First-principles data

With r²SCAN, we obtain for Ca$_{2}$ZnO$_{3}$ (Cmc2$_{1}$) a formation energy of -2.60 eV/atom.

With r²SCAN, we obtain for Ni$_{4}$GeB(201) (P2$_{1}$/m) (no spin) a surface energy of 1.86 J/m2.

Calculations on Cs$_{2}$NaSb (Fm-3m) with HSE yield a calculated least direct gap of 0.51 eV.

Calculations on Zr$_{5}$Al$_{3}$N (P6$_{3}$/mcm) with r²SCAN yield a density of 5.53 g/cm³, an energy above competing phases of 53 meV/atom, a cohesive energy of 5.68 eV/atom and a states at Fermi level of 0.63 per eV per atom.

With HSE, we obtain for La$_{2}$WO$_{6}$ (I-42m) a calculated least direct gap of 5.76 eV.

With HSE, we obtain for Co$_{2}$Mn$_{3}$O$_{8}$ (Pmn2$_{1}$) a largest atomic moment of 2.59 μB, a magnetisation of 0.27 T and a lead of parallel spins over the best other order of -49 meV per magnetic atom.

Calculations on Ti$_{3}$Ni$_{4}$As$_{4}$(110) (Immm) with r²SCAN yield a surface energy of 1.02 J/m2.

Experimentally, ScAs (Fm-3m) has a cohesive energy of 945 kJ/mol (heats of formation). Calculations on rock-salt scandium monoarsenide (Fm-3m) with r²SCAN yield a density of 4.85 g/cm³, an energy above competing phases of -408 meV/atom, a cohesive energy of 5.04 eV/atom and a states at Fermi level of 0.11 per eV per atom.

Calculations on TiTa5C3 (C2/m) with r²SCAN yield a density of 13.18 g/cm³, an energy above competing phases of 115 meV/atom, a cohesive energy of 8.07 eV/atom and a states at Fermi level of 0.42 per eV per atom.

With derived from the RPA on formation and cohesion (on r²SCAN's orbitals), we obtain for SrHfP$_{2}$ (R-3m) a heat of formation per weight by the RPA of 1.556 kJ/g.

Calculations on Nb10C7 (C2/m) with r²SCAN yield a bulk modulus of 236 GPa.

With r²SCAN, we obtain for Nd6UO12 (R-3) a shear modulus of 58 GPa and a Young's modulus of 151 GPa.

Calculations on β-MoSi2 (P6222) with AFQMC on cohesion (against r²SCAN) yield a correction by AFQMC to the cohesive energy of 0.50 eV per atom.

With HSE, we obtain for Bi$_{2}$CoFeO$_{6}$ (R3) a formation energy of -1.25 eV/atom.

With r²SCAN, we obtain for Ta$_{3}$Al$_{2}$Si$_{4}$(331) (Fddd) a work function of 4.36 eV.

Experiment gives Ag2CdSiS4 (Pmn21) a band gap of 2.56 eV (powder, diffuse reflectance). Calculations on wurtz-stannite Ag$_{2}$CdSiS$_{4}$ with HSE yield a calculated least direct gap of 2.24 eV.

Calculations on BaDyCuTe$_{3}$ (Cmcm) with HSE yield a density of 6.58 g/cm³ and an energy above competing phases of -40 meV/atom.

With r²SCAN0, we obtain for anti-Ruddlesden-Popper Sr4Sb2O (I4/mmm) a magnetic moment of 0.00 μB/atom.

Calculations on Sr$_{4}$CoNbO$_{8}$ (Cmmm) with HSE yield a calculated band gap of 3.68 eV.

Calculations on LaThH4 (I41/amd) with r²SCAN yield a magnetic moment of 0.00 μB/atom.

Calculations on Nd2Fe15Al2 (R-3m) with r²SCAN (remark: 4f moments left out) yield a magnetic moment of 1.95 μB/atom.

With r²SCAN, we obtain for FeCrO$_{3}$(10-17) (R-3) a surface energy of 1.41 J/m2.

With r²SCAN+U, we obtain for Na$_{2}$VO$_{3}$ (Pnma) (remark: the magnetic order is undecided) a largest atomic moment of 0.73 μB, a magnetisation of 0.16 T and a lead of parallel spins over the best other order of 0.0 meV per magnetic atom.

Calculations on Ni$_{2}$V$_{4}$O$_{9}$ (Cc) with r²SCAN+U+rVV10 yield a largest atomic moment of 1.64 μB and a lead of parallel spins over the best other order of -36 meV per magnetic atom.